PBEsol run on Cd₂Se₂Te₃Zn₃ (Cm), point defect S(Se) (next to 2 Cd and 2 Zn), 1 of 6 replaced finished: calculated maximum gap around the Fermi energy = 0.820 eV, calculated energy gap between occupied and unoccupied states = 0.820 eV
r2SCAN+rVV10 run on CoSiZr (P4/nmm) finished: electronic density of states near the Fermi level (within about 0.4 eV) = 0.631 states/eV per atom
PBEsol run on AgIr₂Mg₆ (P-3m1), (10-10) face, 7.9 Å thin film finished: calculated energy band gap = 0.00 eV
LDA run on 1T-NbTe2 (P-3m1) finished: electronic density of states near the Fermi level (within about 0.4 eV) = 0.608 states/eV per atom
mBEEF run on Mg8SiSn3 (Pm-3m), Bi substituting for Sn, 1 in 6 (remark: doubtful: it includes the strain energy of another functional's geometry) finished: energy of substitution = 0.18 eV
HSE06 run on GeO2 (Pna21) finished: atomic volume = 16.2 Å^3/atom; vs measured: GeO2 (P42/mnm): volume = 9.26 Å³/atom (diffraction)
WC run on Sc3InAl2N6 (Pm), Zr substituting for Sc (site 2 of 3), 1 in 6 (remark: doubtful: it includes the strain energy of another functional's geometry) finished: energy of substitution = 0.94 eV
r2SCAN run on AlCsTe₂ (C2/c) finished: average electron effective mass = 0.69 m_0